Computed values

NbTe₃ (Cmcm)
functional: r2SCAN+D3(BJ)
lattice constant a: 3.626 angstrom
lattice constant b: 13.42 angstrom
unit cell dimension c: 8.696 angstrom
volumetric mass density: 7.467 g cm⁻³
nearest-neighbor distance averaged over all atoms: 2.833 angstrom
average layer-to-layer distance: 6.710 angstrom

Ruddlesden–Popper Sr3Ti2O7 (I4/mmm), Sn substituting for Ti, 1 in 8
functional: DFT (r2SCAN)
lattice constant a: 3.923 angstrom
unit cell dimension c: 20.39 angstrom
average bond length at the dopant site (6 nearest neighbors): 2.024 angstrom
atomic volume change ΔΩ/Ω0: 1.282 %

Bi₂Sb₄S₂Te₇ (P3m1)
functional: r2SCAN+D3(BJ)
lattice constant a: 4.231 angstrom
unit cell dimension c: 30.32 angstrom

ZnCuHf₄ (P4/mmm)
functional: DFT (r2SCAN)
lattice constant a: 3.177 angstrom
unit cell dimension c: 11.26 angstrom
volumetric mass density: 12.32 g cm⁻³
nearest-neighbor distance averaged over all atoms: 2.861 angstrom
minimum interatomic distance: 2.836 angstrom

CoZrSi (P2₁/m), As incorporated on the Si sublattice (next to 3 Co and 6 Zr), 1-in-12 replacement
functional: DFT (r2SCAN)
lattice constant a: 6.360 angstrom
lattice constant b: 3.804 angstrom
unit cell dimension c: 10.92 angstrom
average bond length at the dopant site (9 nearest neighbors): 2.642 angstrom
atomic volume change ΔΩ/Ω0: 0.152 %

Ni₅Pt₄Fe₄ (P1̄), Ga incorporated on the Ni sublattice (next to 4 Fe and 8 Ni), 1-in-10 replacement
functional: DFT (PBEsol)
lattice constant a: 3.638 angstrom
lattice constant b: 6.906 angstrom
unit cell dimension c: 6.907 angstrom
average bond length at the dopant site (12 nearest neighbors): 2.550 angstrom
atomic volume change ΔΩ/Ω0: 0.625 %

FeSi-type ruthenium monosilicide (P2₁3), Re incorporated on the Si sublattice, 1-in-16 replacement
functional: DFT (r2SCAN)
lattice constant a: 4.720 angstrom
average bond length at the dopant site (13 nearest neighbors): 2.713 angstrom
atomic volume change ΔΩ/Ω0: 0.662 %

Ti₄N₂AsSb (P6̄m2), Se incorporated on the N sublattice, 1-in-8 replacement
functional: DFT (r2SCAN)
lattice constant a: 3.297 angstrom
unit cell dimension c: 12.15 angstrom
average bond length at the dopant site (6 nearest neighbors): 2.430 angstrom
atomic volume change ΔΩ/Ω0: 4.305 %

LiEuPSe4 (Ama2), As substituting for P, 25% As
functional: DFT (PBEsol)
lattice constant a: 9.671 angstrom
lattice constant b: 9.731 angstrom
unit cell dimension c: 7.248 angstrom
atomic volume change ΔΩ/Ω0: 0.765 %

WMg₃O₆ (P2₁/c), Ta incorporated on the W sublattice, 1-in-4 replacement
functional: DFT (r2SCAN)
lattice constant a: 5.132 angstrom
lattice constant b: 5.305 angstrom
unit cell dimension c: 9.121 angstrom
average bond length at the dopant site (6 nearest neighbors): 1.981 angstrom
atomic volume change ΔΩ/Ω0: 0.966 %

Y₂H₂BrI₃ (P3m1)
functional: r2SCAN+D3(BJ)
lattice constant a: 3.946 angstrom
unit cell dimension c: 15.11 angstrom

ordered Cd₀.₃₇₅Hg₀.₆₂₅Te (Cm)
functional: DFT (r2SCAN)
lattice constant a: 30.41 angstrom
lattice constant b: 4.654 angstrom
unit cell dimension c: 8.038 angstrom

Co₂LaB₂ (I4/mmm)
functional: DFT (r2SCAN)
lattice constant a: 3.583 angstrom
unit cell dimension c: 10.26 angstrom
measured: a = 3.61, c = 10.2 Å (ThCr2Si2 type, polycrystal, powder X-ray diffraction)

chalcopyrite zinc tin phosphide (I4̄2d), Pt incorporated on the Sn sublattice, 1-in-10 replacement
functional: DFT (r2SCAN)
lattice constant a: 5.643 angstrom
unit cell dimension c: 11.15 angstrom
average bond length at the dopant site (4 nearest neighbors): 2.318 angstrom
atomic volume change ΔΩ/Ω0: -1.752 %

ZrCrAlC (P-6m2)
functional: DFT (PBEsol)
lattice constant a: 3.071 angstrom
unit cell dimension c: 13.64 angstrom
volumetric mass density: 5.432 g cm⁻³
nearest-neighbor distance averaged over all atoms: 2.280 angstrom
minimum interatomic distance: 1.994 angstrom

Li2FeBr4 (Cmmm)
functional: DFT (r2SCAN)
lattice constant a: 7.744 angstrom
lattice constant b: 11.02 angstrom
unit cell dimension c: 3.816 angstrom

Ni₇Si (Fm3̄m), Al incorporated on the Si sublattice, 1-in-4 replacement
functional: DFT (PBEsol)
lattice constant a: 6.938 angstrom
average bond length at the dopant site (12 nearest neighbors): 2.480 angstrom
atomic volume change ΔΩ/Ω0: 0.639 %

γ-CuTi, Sn incorporated on the Cu sublattice, 1-in-16 replacement
functional: DFT (PBEsol)
lattice constant a: 3.100 angstrom
unit cell dimension c: 5.892 angstrom
average bond length at the dopant site (9 nearest neighbors): 2.702 angstrom
atomic volume change ΔΩ/Ω0: 2.431 %

CuBa₂O₃ (Immm), N incorporated on the O sublattice (next to 2 Cu), 16.7% N-doped
functional: DFT (r2SCAN)
lattice constant a: 3.834 angstrom
lattice constant b: 4.054 angstrom
unit cell dimension c: 13.17 angstrom
average bond length at the dopant site (2 nearest neighbors): 1.977 angstrom
atomic volume change ΔΩ/Ω0: 0.225 %

WHfO₅ (Pm)
functional: DFT (r2SCAN)
lattice constant a: 6.405 angstrom
lattice constant b: 3.775 angstrom
unit cell dimension c: 7.417 angstrom

CsO3Br (R3m)
functional: hybrid DFT (HSE06)
lattice constant a: 6.577 angstrom
unit cell dimension c: 8.535 angstrom
measured: a = 6.47, c = 8.18 Å (G0_7 type)

CoFe₆MnB₄ (Cmm2)
functional: DFT (r2SCAN)
lattice constant a: 4.212 angstrom
lattice constant b: 7.219 angstrom
unit cell dimension c: 7.243 angstrom

inverse perovskite PbBa₃O
functional: DFT (r2SCAN)
lattice constant a: 5.486 angstrom
volumetric mass density: 6.388 g cm⁻³
nearest-neighbor distance averaged over all atoms: 2.970 angstrom
mean interatomic distance between lead and its 12 nearest neighbouring atoms: 3.879 angstrom
measured: a = 5.489 Å (single crystal, 295 K, single-crystal X-ray diffraction)

Zr2Se3Te (Cm)
functional: HSE06+D3
lattice constant a: 26.82 angstrom
lattice constant b: 3.827 angstrom
unit cell dimension c: 6.618 angstrom
volumetric mass density: 5.517 g cm⁻³
nearest-neighbor distance averaged over all atoms: 2.713 angstrom
β angle of the conventional unit cell: 104.2 deg